Simulation summary

According to DFT-LDA, KMgSb (P4/nmm) (at the lattice parameters of KCdSb) has a calculated lowest direct band-gap energy E_dir of 1.325 eV.
At the r2SCAN-L level, Mg3CdO2S2 (C2) shows a calculated lowest direct band-gap energy E_dir of 2.239 eV.
According to hybrid DFT (HSE06), Cd5HgZn2S8 (P3m1) has a calculated lowest direct band-gap energy E_dir of 1.728 eV.
At the HSE12s level, MgGa2SnN4 (I-42m) shows a calculated lowest direct band-gap energy E_dir of 2.699 eV, a reciprocal of the direction-averaged inverse hole effective mass of 0.454 m₀, a G_VRH of 90.40 GPa, an aggregate Young's modulus Y (VRH) of 231.1 GPa, a C11 of 235.5 GPa and a C12 of 139.3 GPa.
At the hybrid DFT (HSE06) level, SrAl2S4 (I422) shows a calculated lowest direct band-gap energy E_dir of 5.018 eV.
At the HSE06+D3(BJ) level, 1T-hafnium diselenide (under uniaxial strain of +1% in the [0001] direction) shows a calculated lowest direct band-gap energy E_dir of 2.243 eV. When unstrained HfSe2 (1T, P-3m1) is measured, the smallest direct gap is 2.02 eV (reflectivity).
At the RS-DDH level, HfZr2C3 (P3m1) shows a calculated lowest direct band-gap energy E_dir of 0.729 eV.
According to HISS, Cd5S2Se3 (I-4m2) has a calculated lowest direct band-gap energy E_dir of 2.082 eV.
At the DFT (r2SCAN) level, MgZn3Se2Te2 (P3m1) (biaxially strained by -3.6% in the (0001) plane, cell otherwise fixed) shows a calculated lowest direct band-gap energy E_dir of 1.303 eV.
At the sX-LDA level, strontium peroxide (Cmcm) shows a calculated lowest direct band-gap energy E_dir of 4.793 eV.
At the GAM level, lithium peroxide (C2/m) shows a calculated lowest direct band-gap energy E_dir of 2.955 eV. Experimentally, LiO (P63/mmc) has an optical gap of 3.0 eV (powder, 295 K, UV/Vis diffuse reflectance).
At the hybrid DFT (HSE06) level, Ga2B4As3Bi3 (P3m1) shows a calculated lowest direct band-gap energy E_dir of 0.174 eV.
At the M05-2X level, BaSrGe (F-43m) shows a calculated lowest direct band-gap energy E_dir of 2.241 eV.
According to SCAN, MgAgAs-type TiPtGe (P = 10 GPa) has a calculated lowest direct band-gap energy E_dir of 2.172 eV.
At the PBEsol0 level, Ca4BiTe2Br (I4/mmm) (at 2 GPa) shows a calculated lowest direct band-gap energy E_dir of 2.130 eV.
According to hybrid DFT (HSE06), Cs2Na2ZrS3Se (P1) has a calculated lowest direct band-gap energy E_dir of 4.109 eV.
According to hybrid DFT (HSE06), FrBrCl (C2/m) (at 4 GPa) has a calculated lowest direct band-gap energy E_dir of 3.178 eV.
According to LC-ωPBE, GaAlN2 (P3m1) (-2.4% equibiaxial strain in (10-10)) has a calculated lowest direct band-gap energy E_dir of 9.874 eV.
At the PBEsol0 level, Ruddlesden-Popper barium orthostannate (I4/mmm) ([001]–[100] shear strain: +4.5%) shows a calculated lowest direct band-gap energy E_dir of 5.728 eV, an elastic strain energy of 4.628 meV per atom and a shear stress τ of 2.075 GPa.
At the DFT (r2SCAN) level, HgCdSe2 (P3m1) (on the lattice of HgZnSe2) shows a calculated lowest direct band-gap energy E_dir of 0.226 eV.
According to HSEsol, CdIn2SnN4 (I-42m) (on the lattice of CdIn2GeN4) has a calculated lowest direct band-gap energy E_dir of 0.783 eV.
According to SCAN, Cu2AlBS4 (I-4) (-0.8% equibiaxial strain in (001)) has a calculated lowest direct band-gap energy E_dir of 2.227 eV.
At the BLYP level, Ba2AgSbO6 (I4/m) shows a calculated lowest direct band-gap energy E_dir of 1.045 eV.
At the evGW0@r2SCAN level, TiAs2O6Br2 (P-3) (remark: doubtful: the cells may differ in a second way, such as a distortion that only some of them made, so their differences needn't come from the stated change) shows a calculated lowest direct band-gap energy E_dir of 4.516 eV.
According to evGW0@r2SCAN, zinc germanate (I-42m) has a calculated lowest direct band-gap energy E_dir of 4.779 eV. In experiments on Zn2GeO4 (R-3), the band gap is 4.4 eV (powder, diffuse reflectance).
At the DFT (PBEsol) level, rutile germanium dioxide (P42/mnm) (under uniaxial strain of +1% in the [110] direction) shows a calculated lowest direct band-gap energy E_dir of 1.509 eV. When unstrained GeO2 (rutile, P42/mnm) is measured, the optical gap is 5.35 eV (direct-allowed transition).
At the DFT-LDA level, zinc silicon nitride (R3m) (P = 3 GPa) shows a calculated lowest direct band-gap energy E_dir of 1.035 eV.
According to hybrid DFT (HSE06), Al2GaB2P5 (Cm) (under uniaxial strain of +3% in the [010] direction) has a calculated lowest direct band-gap energy E_dir of 1.442 eV, an elastic strain energy of 8.141 meV per atom and a tension-positive uniaxial stress of 5.150 GPa.
At the optB88-vdW level, Ba2AlNbO6 (Fm-3m) (+1.2% uniaxial strain along [111]) shows a calculated lowest direct band-gap energy E_dir of 2.941 eV.
At the AM05 level, Ba4SeS5 (Cm) shows a calculated lowest direct band-gap energy E_dir of 1.988 eV.
According to evGW0@r2SCAN, wurtzite beryllium selenide (P63mc) has a calculated lowest direct band-gap energy E_dir of 5.554 eV. When BeSe (zincblende, F-43m) is measured, the smallest direct gap is 5.5 eV (direct gap at zone centre).
At the DFT (r2SCAN) level, Cd3ZnSe3Te (Cm) (ε = +1.5% along [100], all other strain components zero) shows a calculated lowest direct band-gap energy E_dir of 0.838 eV.